Computed values

Crystal, Space group, System, Theory, Remark, Result, experimental value
Al3BNP3, "Cm, No. 8", at 2 GPa, MACE-MPA-0 (machine-learned potential), without LO-TO splitting, highest zone-center phonon frequency 639 cm-1, -
PbSn2Se2Te, P3m1, -, r²SCAN, -, lattice constant a 4.377 Å; density 6.817 g/cm³, -
ordered Hf0.25Zr0.5Ti0.25O2, "Pm, No. 6", "(001)-plane biaxial strain: +3%, cell clamped out of plane", r²SCAN, -, mean distance to the nearest neighbour 1.972 Å; shortest distance from O to its first shell of neighbours 1.831 Å; longest distance from O to its first shell of neighbours 2.187 Å, -
HfTaMoRu, P4mm, -, r²SCAN, -, density 13.74 g/cm³; mean distance to the nearest neighbour 2.775 Å; lattice constant a 3.213 Å; lattice constant c 6.512 Å; mean distance from the Hf site to its 8 nearest neighbours 2.828 Å, -
Ir2MgAl, "P4/mmm, No. 123", -, r²SCAN, -, density of states within about 0.2 eV of the Fermi level 0.246 states/eV per atom; mean Fermi velocity 9.473 10⁵ m/s, -
PbSi4C4Sn, "P3m1, No. 156", -, HSE, -, lowest optical phonon at the zone centre (negative if imaginary) 25.79 cm⁻¹, -
double perovskite tricalcium tungstate, -, (100)-plane biaxial strain: -1.2%, HSE, without LO-TO splitting, highest zone-center phonon frequency 840 cm-1, "unstrained Ca3WO6 (P21/c): highest zone-centre phonon = 810 cm⁻¹ (polycrystal, Raman)"
LaZnSi, "P6_3/mmc, No. 194", -, HISS, -, volume 22 Å³/atom, -